C15 HfW<sub>2</sub> (No. 227) was studied in DFT-PBE, where its volume equals 18.4 Å³ per atom. In the lab, it shows a volume of 18.28 Å³/atom (diffraction).
Within PET-MAD-S 1.6 (machine-learned potential), ordered Al<sub>0.75</sub>Ga<sub>0.25</sub>P (No. 8) (+1.2% uniaxial deformation along [010]) is found to have a volume of 20.6 Å³ per atom.
Within DFT-PBE, AgF<sub>6</sub>TiTl<sub>2</sub> (No. 225) ((001) plane strained biaxially by +1%) is found to have a volume of 18.8 Å³ per atom.
Within DFT-PBEsol, Cd<sub>2</sub>HgS<sub>3</sub> (No. 156) ((0001) plane strained biaxially by +1%) is found to have a volume of 25.2 Å³ per atom.
C<sub>5</sub>NbTa<sub>2</sub>Ti<sub>2</sub> (No. 12) ((100) plane strained biaxially by +1.5%) was studied in SevenNet-0 (machine-learned potential), where its volume equals 11.0 Å³ per atom.
gold(III) selenide (No. 43) was studied in MACE-MPA-0 (machine-learned potential), where its volume equals 25.9 Å³ per atom.
ε-FeSi-type nickel monosilicide was studied in PET-MAD-S 1.6 (machine-learned potential), where its volume equals 11.2 Å³ per atom. Measurements on NiSi (Pnma) find a volume of 12.10 Å³/atom (diffraction).
Within DFT-PBEsol, Li<sub>2</sub>MgO<sub>4</sub>Zr (No. 119) (+1.6% uniaxial deformation along [001]) is found to have a volume of 10.0 Å³ per atom.
Ba<sub>2</sub>Hf<sub>3</sub>O<sub>9</sub>Sr (No. 123) was studied in rSCAN, where its volume equals 14.2 Å³ per atom.
perovskite barium tin oxide ((111) plane strained biaxially by +1.5%) was studied in DFT-r2SCAN, where its volume equals 14.4 Å³ per atom. In experiments on unstrained BaSnO3 (Pm-3m), the volume is 13.87 Å³/atom (diffraction).
Within DFT-PBEsol, AgAlCu (No. 107) (at 16 gigapascals) is found to have a volume of 12.9 Å³ per atom.
Within PET-MAD-S 1.6 (machine-learned potential), Pt4Pd (R-3m) (+0.8% biaxial strain in the (0001) plane) is found to have a volume of 15.4 Å³ per atom.
hcp lutetium (at 4 gigapascals) was studied in DFT-PBEsol, where its volume equals 25.7 Å³ per atom. Experiment gives Lu (P63/mmc) at ambient pressure a volume of 29.69 Å³/atom (diffraction).
Within SevenNet-l3i5 (machine-learned potential), N<sub>6</sub>Nb<sub>3</sub>Ti<sub>2</sub>Zr (No. 156) is found to have a volume of 10.8 Å³ per atom.
Within MS2, CuZr<sub>3</sub> (No. 221) is found to have a volume of 19.6 Å³ per atom.
wurtzite GaN (P63mc) was studied in DFT-PBE, where its volume equals 11.9 Å³ per atom. Experiment gives it a volume of 11.52 Å³/atom (diffraction).
Within PET-OMat-S (machine-learned potential), purple plague (Al2Au) (Fm-3m) is found to have a volume of 18.5 Å³ per atom. Experimentally, it has a volume of 18.00 Å³/atom (diffraction).
cubic yttrium(III) oxide (No. 206) (at 8 gigapascals) was studied in DFT-PBEsol, where its volume equals 14.0 Å³ per atom. In the lab, Y2O3 (Ia-3) at ambient pressure shows a volume of 15.07 Å³/atom (298 K, diffraction).
layered perovskite MoO<sub>4</sub>Sr<sub>2</sub> ((100) plane strained biaxially by -0.8%) was studied in DFT-PBEsol, where its volume equals 13.6 Å³ per atom.
Within DFT-PBE, rock-salt VC (Fm-3m) is found to have a volume of 9.0 Å³ per atom. As measured, it has a volume of 9.14 Å³/atom (diffraction).
Within PET-OMAD-S (machine-learned potential), Y2InN3 (P-3m1) (+1% uniaxial strain along [0001]) is found to have a volume of 13.8 Å³ per atom.
Within DFT-r2SCAN, ordered Zr<sub>0.25</sub>Ti<sub>0.75</sub>Si (No. 36) is found to have a volume of 15.5 Å³ per atom.
Within Stillinger-Weber (force field), CdHgSSe (No. 156) is found to have a volume of 26.4 Å³ per atom.
open-framework silicon (Si24) (-1.2% uniaxial deformation along [010]) was studied in MACE-MPA-0 (machine-learned potential), where its volume equals 21.6 Å³ per atom. In experiments on unstrained Si (Fd-3m), the volume is 20.02 Å³/atom (diffraction).